| Crystal | Symmetry | System | Functional | Remark | Result | expt. |
|---|---|---|---|---|---|---|
| CuGaSe₂ | P3m1 | - | DFT-PBE | - | mass density 5.245 g/cm3; ⟨d_NN⟩ 2.420 angstrom; a-axis lattice constant 4.027 angstrom; lattice constant c 6.566 angstrom; average of the 4 shortest interatomic distances from the Ga site 2.521 angstrom | CuGaSe2 (chalcopyrite, I-42d): density 5.56 g/cm³ |
| GaBAsSb | Pmm2 | - | DFT-PBE | - | mass density 5.458 g/cm3; ⟨d_NN⟩ 2.309 angstrom; a-axis lattice constant 3.833 angstrom; unit-cell edge length b 3.886 angstrom; lattice constant c 5.662 angstrom; average of the 4 shortest interatomic distances from the B site 2.279 angstrom | - |
| W3NbSi8 | C2/m | - | DFT-PBEsol | - | mass density 8.810 g/cm3; ⟨d_NN⟩ 2.620 angstrom; a-axis lattice constant 9.103 angstrom; unit-cell edge length b 9.101 angstrom; lattice constant c 4.562 angstrom; conventional unit cell angle β 119.9 degrees | - |
| B2 PtTi | Pm-3m | - | DFT-PBEsol | - | mass density 13.03 g/cm3; ⟨d_NN⟩ 2.719 angstrom; a-axis lattice constant 3.140 angstrom; average of the 8 shortest interatomic distances from the Pt site 2.719 angstrom | a = 3.192 Å (B2) |
| Ti₃Nb₃Al₂C₄ | P3m1 | - | DFT-PBE | - | mass density 5.558 g/cm3; ⟨d_NN⟩ 2.270 angstrom; a-axis lattice constant 3.102 angstrom; lattice constant c 18.80 angstrom; average of the 3 shortest interatomic distances from the Nb site 2.156 angstrom | - |
| YAlO₃ | R32 | - | DFT-PBE | - | mass density 4.668 g/cm3; ⟨d_NN⟩ 2.027 angstrom; a-axis lattice constant 5.380 angstrom; lattice constant c 13.96 angstrom; average of the 6 shortest interatomic distances from the Y site 2.278 angstrom | YAlO3 (perovskite, Pnma): density 5.35 g/cm³ (from unit-cell volume) |
| Ge₅OSe₄ | I4/mmm | - | DFT-PBEsol | - | mass density 5.756 g/cm3; ⟨d_NN⟩ 2.501 angstrom; a-axis lattice constant 3.865 angstrom; lattice constant c 26.85 angstrom; average distance from the Ge site to its first coordination shell 2.663 angstrom | - |
| ZnSnO₂ | P6̄m2 | - | rev-vdW-DF2 | - | mass density 5.153 g/cm3; ⟨d_NN⟩ 2.045 angstrom; a-axis lattice constant 3.311 angstrom; lattice constant c 14.67 angstrom; average distance from the O site to its first coordination shell 2.103 angstrom | - |
| tausonite (SrTiO₃) | - | +0.5% biaxial strain in the (001) plane | DFT-PBE | - | mass density 4.943 g/cm3; ⟨d_NN⟩ 2.136 angstrom; minimum first-shell distance around O 1.965 angstrom; longest O–X distance (X = first-shell neighbor) 1.980 angstrom; ε_zz (z normal to the (001) plane) -0.307 % | unstrained SrTiO3 (Pm-3m): density 5.13 g/cm³ (synthetic) |
| ZnMnS₂ | P3m1 | - | DFT-PBE | - | mass density 3.598 g/cm3; ⟨d_NN⟩ 2.386 angstrom; a-axis lattice constant 3.912 angstrom; lattice constant c 12.85 angstrom; average of the 4 shortest interatomic distances from the Zn site 2.378 angstrom | - |
| Ba₂MnMoSe₆ | I4/m | - | DFT-PBEsol | not the ground state; doubtful | mass density 6.082 g/cm3; ⟨d_NN⟩ 2.624 angstrom; a-axis lattice constant 6.547 angstrom; lattice constant c 11.46 angstrom; average of the 4 shortest interatomic distances from the Mn site 2.395 angstrom | - |
| CuAlO₂ | P4mm | - | DFT-PBE | - | mass density 4.630 g/cm3; ⟨d_NN⟩ 1.952 angstrom; a-axis lattice constant 3.642 angstrom; lattice constant c 3.313 angstrom; average of the 4 shortest interatomic distances from the Al site 1.822 angstrom | CuAlO2 (delafossite, R-3m): density 5.06 g/cm³ |
| TaTi2MoCN3 | P3m1 | - | DFT-PBE | - | mass density 8.486 g/cm3; ⟨d_NN⟩ 2.185 angstrom; a-axis lattice constant 2.944 angstrom; lattice constant c 11.12 angstrom; average of the 6 shortest interatomic distances from the Ti site 2.188 angstrom | - |
| AlN | P6₃/mmc | - | DFT (LDA) | - | mass density 4.108 g/cm3; ⟨d_NN⟩ 2.024 angstrom; a-axis lattice constant 2.817 angstrom; lattice constant c 4.822 angstrom; shortest Al–X distance (X any atom) 2.024 angstrom | AlN (hexagonal, P63mc): density 3.25 g/cm³ (293 K) |
| HgInGaSe4 | Aem2 | - | DFT-PBEsol | - | mass density 6.273 g/cm3; ⟨d_NN⟩ 2.494 angstrom; a-axis lattice constant 8.071 angstrom; unit-cell edge length b 7.989 angstrom; lattice constant c 11.51 angstrom; average of the 3 shortest interatomic distances from the Se site 2.573 angstrom | - |
| B2 YMg | Pm3̄m | - | DFT-PBEsol | - | mass density 3.549 g/cm3; ⟨d_NN⟩ 3.252 angstrom; a-axis lattice constant 3.756 angstrom; average of the 8 shortest interatomic distances from the Mg site 3.252 angstrom | a = 3.81 Å (diffraction) |